vacancy-ordered double perovskite SnRb2Br6, (111) facet, 18.4 Å slab by PBE0@PBE → E_vac − E_CBM 4.34 eV
BaGeF6 in R-3m, (11-20) facet, 7.5 Å slab by DFT-PBE → E_vac − E_CBM 3.35 eV
WS2, neutral tungsten vacancy defect (v_{W}) in a sheet, 36-atom supercell, W-rich conditions by SevenNet-l3i5 (machine-learned potential) → defect formation enthalpy ΔHf 4.06 eV
Li8SiGeO8 in Amm2 by SevenNet-0+D3(BJ) (machine-learned potential) → bulk elastic modulus 89 GPa
tetragonal MoB, (110) facet, 6.5 Å slab by DFT (LDA) → computed bandgap energy 0.00 eV [expt.: bulk MoB (α, I41/amd): band gap = 0 eV (metallic, no gap)]
MgSn3O4 in Amm2 by LAK → directional harmonic mean hole mass ⟨1/mh*⟩⁻¹ 0.802 m₀
Hg in P63/mmc, (11-20) facet, 11.4 Å slab by r2SCAN+D3(BJ)-ATM → surface formation energy 0.33 J/m^2
C in R-3, (10-11) surface, 3.9 Å film, hydrogen-capped by PET-MAD-S 1.6 (machine-learned potential) → surface formation energy with respect to the bulk and H2 molecules -1.641 J/m^2
ordered Hf0.125Ti0.875Si in Pm, neutral interstitial hydrogen (H_{i}), 32 atoms per supercell, pure elements as reference by DFT-PBEsol (remark: doubtful: it includes the strain energy of another functional's geometry) → defect formation enthalpy ΔHf -0.02 eV
TiO2-II in Pbcn by DFT-HSE06 → computed bandgap energy 4.13 eV [expt.: TiO2 (Pbcn): band gap = 3.18 eV (powder, nanostructure, valence-loss EELS and UV-VIS diffuse reflectance)]
Ba4F4BrClI2 in I4mm by DFT-r2SCAN → conduction-band effective mass 0.52 m₀
In6PNAs2Sb2 in Cm by vdW-DF → energy of mixing ΔE_mix (reference states: In3PAsSb and In3NAsSb, both in space group Cm) 1.093 meV per atom